Computed values

Task: estimate the HSE06@PBE result for neutral Ga on the In site (Ga_In) in GaInO₃ (#161) (40-site supercell).
Answer: calculated largest spacing between adjacent energy levels near the Fermi level 3.253 eV and calculated E_gap (HOMO-LUMO) 3.253 eV
As measured, undoped GaInO3 (β-Ga2O3 type, C2/m) has a band gap of 3.3 eV (approximate).

Q: What does PBEsol give for a (112̄0) slab of AsBr₂KSn₂ (#187) (8.3 Å thick film)?
A: The average nearest-neighbour interatomic distance is 2.917 Å, the film thickness (nucleus to nucleus) is 7.169 Å and the shortest nearest-neighbor distance is 2.772 Å.

Q: What does AM05 give for a (110) slab of Ru₂TaTi (#123) (6.5 Å thick film)?
A: The work function φ is 4.26 eV.

Q: What does SevenNet-0 (machine-learned potential) give for a (112̄0) slab of AlGaIn₃P₅ (#160) (8.1 Å thick film)?
A: The E_surf is 0.55 J/m².

Q: What does PBE give for NaRhO2 (R-3m)?
A: The calculated bandgap is 1.19 eV.
In experiments on it, the band gap is 1.8 eV (298 K, UV-vis diffuse reflectance).

Task: estimate the PBE result for a neutral missing As atom (v_As) (next to 3 Al and 1 Ga) in AlAsGaN (#156) (32-site supercell).
Answer: DOS within ~0.4 eV of E_F 0.136 states/eV per atom

Task: estimate the LDA result for orthorhombic NiGe (Pnma).
Answer: lattice constant a 5.273 Å, unit-cell edge length b 3.408 Å, length of lattice vector c 5.693 Å, mass density 8.528 g/cc, average nearest-neighbour interatomic distance 2.302 Å and shortest nearest-neighbor distance 2.302 Å
Experiment gives it a = 5.4, b = 3.45, c = 5.85 Å (powder, X-ray diffraction, on the paper's own axes).

Task: estimate the LDA result for a sheet of BiSbSe2Te.
Answer: E_vac − E_CBM 5.14 eV

Task: estimate the PBE result for an In-for-Zn substitution (In_Zn) in ZnSiN₂ (zinc silicon nitride) (#156) (substituted fraction x = 1/9) (remark: doubtful).
Answer: net magnetic moment of the simulation cell (spin only) 0.330 Bohr magnetons and highest spin moment of any atom 0.012 Bohr magnetons

Q: What does PET-OMat-S+D3(BJ) (machine-learned potential) give for an atomically thin sheet of ordered In₀.₇₅Ga₀.₂₅Se (#11) (layer count 2)?
A: The cleavage energy is 0.30 J/m².

Task: estimate the HSE06 result for a sheet of HfPtSSe3 (Pm) (2 layers) (remark: doubtful).
Answer: ionization potential 5.62 eV

Task: estimate the PBE result for a Li-for-Cu substitution (Li_Cu) in lautite (AsCuS) (substituted fraction x = 1/8).
Answer: lattice constant a 11.46 Å, unit-cell edge length b 3.835 Å, length of lattice vector c 5.495 Å, average distance from the dopant site to its 4 nearest neighbors 2.446 Å and volumetric strain based on volume per atom 1.120 %